CdTeMoO6 in P-42_1m
functional: rev-vdW-DF2
a: 5.301 angstrom
unit-cell parameter c: 9.058 angstrom
theoretical density: 5.637 g/cm3
average nearest-neighbour interatomic distance: 1.880 angstrom
shortest bond length from Mo to its first coordination sphere: 1.730 angstrom
distance from Mo to its farthest first-shell neighbor: 1.869 angstrom
measured: a = 5.284, c = 9.059 Å (powder X-ray diffraction), density = 5.682 g/cm³ (tetragonal, X-ray density from lattice parameters)

Pb6S3Se2Te in P2/m
functional: DFT-PBEsol
a: 7.430 angstrom
b lattice parameter: 4.293 angstrom
unit-cell parameter c: 10.52 angstrom
theoretical density: 8.043 g/cm3
average nearest-neighbour interatomic distance: 3.012 angstrom
β (conventional cell): 90.06 deg

perovskite GdScO3, -1.5% (001) biaxial strain
functional: DFT-PBE
a: 5.697 angstrom
b lattice parameter: 7.904 angstrom
unit-cell parameter c: 5.584 angstrom
theoretical density: 6.610 g/cm3
average nearest-neighbour interatomic distance: 2.135 angstrom
shortest bond length from Sc to its first coordination sphere: 2.097 angstrom
measured: GdScO3 (orthorhombic perovskite, Pnma): a = 5.745, b = 7.931, c = 5.481 Å (Pnma setting, powder X-ray diffraction, on the paper's own axes); unstrained GdScO3 (perovskite, Pnma): density = 6.638 g/cm³ (from unit-cell volume)

Sn2S3Se in P3m1
functional: PBE+D3(BJ)
a: 3.709 angstrom
unit-cell parameter c: 23.51 angstrom
theoretical density: 4.893 g/cm3
average nearest-neighbour interatomic distance: 2.619 angstrom
shortest bond length from S to its first coordination sphere: 2.593 angstrom
distance from S to its farthest first-shell neighbor: 2.597 angstrom